When Ga substituting for Zn (next to 8 Zn) in YScZn6 in #123 (1 in 24) is calculated with hybrid DFT (HSE06), the D(E) averaged from about 0.4 eV below to about 0.4 eV above EF is 0.275 states/eV per atom.

When a neutral La-on-Al antisite defect in LaZnAl2Si in #107 (25-atom cell, from the pure elements) is calculated with AM05 (remark: doubtful: it includes the strain energy of another functional's geometry), the E_f is 1.47 eV.

We ran DFT-LDA on the (001) surface of NaP in P212121 (10.0 Å film) (remark: doubtful: it includes the strain energy of another functional's geometry) and found that its surface energy γ is 0.38 J/m².

When Hg substituting for Al in A15 V3Al (1 in 8) is calculated with DFT (r2SCAN), the substitutional energy is 1.32 eV.

When Cu substituting for Ca in CaInAlF6 in #149 (1 in 6) is calculated with hybrid DFT (HSE06) (remark: doubtful), the computed largest gap near EF is 3.101 eV.

We ran hybrid DFT (HSE06) on Ba2Ag2Cu2Se3S in #8 and found that its D_calc is 6.119 g/cm³, its nearest-neighbor distance averaged over all atoms is 2.549 Å, its a is 14.04 Å, its cell length b is 6.014 Å, its cell length c is 5.698 Å and its lattice angle β of the conventional cell is 90.19 degrees.

We ran hybrid DFT (HSE06) on Mo substituting for Zr in Hf3ZrN2 in P-3m1 (1 in 6) and found that its D(E) averaged from about 0.4 eV below to about 0.4 eV above EF is 0.461 states/eV per atom.

We ran r2SCAN+rVV10 on the (110) surface of Hf3Fe2Cu in P4/mmm (8.7 Å film) and found that its surface energy γ is 2.41 J/m².

When PdIn2 in #140 is calculated with DFT (r2SCAN), the a is 6.569 Å, the cell length c is 5.702 Å, the D_calc is 9.074 g/cm³, the nearest-neighbor distance averaged over all atoms is 2.832 Å and the average distance d_avg from In to the 15 nearest atoms is 3.276 Å.

When Mn3Fe6Co2Ni4 in #2 is calculated with DFT (PBEsol) (remark: doubtful), the ΔEf is 0.01 eV per atom.

When the (110) surface of Fe2CoPt2Ni in P4mm (3.7 Å film) is calculated with hybrid DFT (HSE06), the net magnetic moment μ is 1.80 μ_B/atom.

We ran DFT (PBEsol) on a neutral O interstitial in YPd7Si2 in I4/mmm (30-atom cell, from the pure elements) and found that its E_f is 0.27 eV.

When the (100) facet of ordered In0.4Ga0.6Sb in #119 (6.7 Å film) is calculated with DFT (PBEsol) (remark: doubtful), the WF is 4.54 eV.

We ran HISS on the (010) facet of BaNb2O6 in #12 (7.8 Å film) and found that its computed minimum direct energy gap is 5.979 eV. When bulk BaNb2O6 (C2221) is measured, the band gap is 3.84 eV (powder, diffuse reflectance).

We ran DFT (PBEsol) on Nb substituting for In (10-fold site) in TlSe-type InTe (1 in 16) (remark: doubtful: the cell's symmetry or starting geometry may have kept it from a lower structure) and found that its substitutional energy is 1.76 eV.

We ran EAM (force field) on the (100) facet of FePd3Cu in #63 (3.9 Å film) and found that its surface energy γ is 1.70 J/m².